DFT results

DFT-PBEsol gives M'-type LuTaO4 a lattice constant a of 5.057 Å, a lattice constant b of 5.386 Å, a lattice constant c of 5.231 Å, a density of 9.850 g/cm³, a mean distance to the nearest neighbour of 1.971 Å and a β of the conventional cell of 96.40 °. In the lab, it shows a = 5.237, b = 5.424, c = 5.058 Å (M'-type fergusonite, P2/a, ceramic, P2/a setting, powder XRD, on the paper's own axes). In the lab, LuTaO4 (phase not stated) shows a density of 9.75 g/cm³.

DFT-PBEsol predicts that substitutional W on the Mo site in KMo3Te3 (potassium molybdenum telluride) (P63/m, #176) (W doping level: 8.33%) has a lattice constant a of 9.576 Å, a lattice constant c of 4.567 Å, a mean distance from the doped site to its 10 nearest neighbours of 2.757 Å and a change in volume per atom of 0.217 %.